Calculated properties

Q: What does PBEsol give for BaN2 (No. 15)?
A: The smallest interatomic separation is 1.220 Å.

Task: estimate the LAK result for the neutral nickel vacancy (V_Ni) in NiN2O6 (No. 205) (36-atom supercell).
Answer: net spin magnetic moment per cell 4 μ_B and maximum local spin moment 1.474 μ_B

Q: What does PBE give for TiHfPbCaO6 (No. 82)?
A: The calculated density is 7.396 g/cm^3, the average nearest-neighbor distance is 2.108 Å, the lattice constant a is 5.610 Å, the cell parameter along the c axis is 8.126 Å, the mean bond length at the Ti site for 6-fold coordination is 1.984 Å and the mean bond length at the Hf site for 6-fold coordination is 2.082 Å.

Task: estimate the PBEsol result for the (11-20) surface of MoP (P-6m2) (8.0 Å film).
Answer: average nearest-neighbor distance 2.397 Å, film thickness measured between the outermost atomic centers 6.642 Å and smallest interatomic separation 2.366 Å

Q: What does HSE06@PBE give for w-AlN?
A: The calculated minimum direct band gap is 5.523 eV.
In the lab, AlN (P63mc) shows a band gap of 6.2 eV (2H, 300 K).

Task: estimate the PBEsol result for arsenic on the selenium site (As_Se) in ordered ZnTe0.5Se0.5 (No. 115) (1 out of 8).
Answer: lattice constant a 4.133 Å, cell parameter along the c axis 5.846 Å, mean distance between the dopant and its 4 nearest neighbours 2.396 Å and ΔV_atom/V_atom -0.371 %

Task: estimate the PBEsol result for ordered Mg0.5Zn0.5Se (No. 115).
Answer: calculated density 4.242 g/cm^3, average nearest-neighbor distance 2.483 Å, mean bond length at the Zn site for 4-fold coordination 2.459 Å and mean bond length at the Mg site for 4-fold coordination 2.555 Å

Q: What does PBEsol give for the PtAg3 (111) surface (No. 221) (d_slab = 9.3 Å)?
A: The surface energy γ is 1.22 J m⁻².

Task: estimate the rVV10 result for neutral antisite titanium on the lead sublattice (Ti_Pb) (site 2 of 2) in TiSnPb2O6 (No. 160) (vs. pure elements, 30 atoms/cell) (remark: doubtful: it includes the strain energy of another functional's geometry).
Answer: E_f -0.14 eV

Task: estimate the PBEsol result for antimony on the silicon site (Sb_Si) in Hf2CSi (No. 31) (1 out of 8).
Answer: DOS within ~0.4 eV of EF 0.467 states/eV per atom

Q: What does HSE06 give for the Sn2Pb3SSe4 (11-20) surface (No. 160) (d_slab = 8.5 Å)?
A: The IP is 4.77 eV.

Q: What does HSE06 give for Ge2ScBiSb2Te8 (No. 160)?
A: The calculated band gap is 0.37 eV.

Q: What does SevenNet-0+D3(BJ) (machine-learned potential) give for KNbO3 (R-3)?
A: The V/N is 15.4 Å³ per atom.
Experimentally, KNbO3 (P4mm) has a volume of 12.98 Å³/atom (diffraction).

Q: What does PBE give for Ta2NbN3 (P-6) (remark: doubtful: it includes the strain energy of another functional's geometry)?
A: The ΔHf is -1.26 eV atom⁻¹.

Q: What does PBE give for the ZnCdMgO3 (11-20) surface (No. 156) (d_slab = 9.4 Å)?
A: The average nearest-neighbor distance is 2.038 Å, the film thickness measured between the outermost atomic centers is 8.320 Å and the smallest interatomic separation is 1.880 Å.

Task: estimate the PBEsol result for the ordered Hf0.5Ti0.5Si2 (010) surface (No. 38) (d_slab = 5.4 Å).
Answer: DOS within ~0.2 eV of EF 0.787 states/eV per atom

Q: What does PBEsol give for the Mo2HfSi6 (001) surface (No. 21) (d_slab = 13.0 Å)?
A: The surface energy γ is 2.26 J m⁻².

Q: What does PET-OMat-S (machine-learned potential) give for ordered In0.5Ga0.25Al0.25Sb0.25As0.75 (No. 25)?
A: The compression modulus is 51 GPa.

Q: What does MACE-MPA-0 (machine-learned potential) give for LiCd3 (Pm-3m)?
A: The elastic Debye temperature θD is 180.7 K.

Q: What does PET-OMat-S (machine-learned potential) give for Nb2TaCN2 (No. 71)?
A: The compression modulus is 277 GPa.

Task: estimate the r2SCAN result for neutral antisite germanium on the antimony sublattice (Ge_Sb) in Ge2SbGaTe5 (No. 156) (vs. pure elements, 36 atoms/cell) (remark: doubtful: it includes the strain energy of another functional's geometry).
Answer: E_f 0.21 eV

Task: estimate the AM05 result for ordered In0.75Al0.25Sb0.125As0.875 (No. 38).
Answer: ΔHf -0.24 eV atom⁻¹

Q: What does PET-OMat-S (machine-learned potential) give for Ti3ScN4 (No. 166)?
A: The Hill-averaged shear modulus GH is 164.3 GPa, the aggregate Young's modulus Y (VRH) is 404.7 GPa, the elastic modulus C11 is 462.6 GPa, the elastic modulus C12 is 139.1 GPa, the elastic modulus C13 is 150.4 GPa and the elastic modulus C33 is 458.7 GPa.

Q: What does LDA give for pyrite-type SnO2?
A: The calculated band gap is 0.95 eV.
In experiments on SnO2 (rutile, P42/mnm), the band gap is 3.8 eV (powder, UV-vis-NIR diffuse reflectance).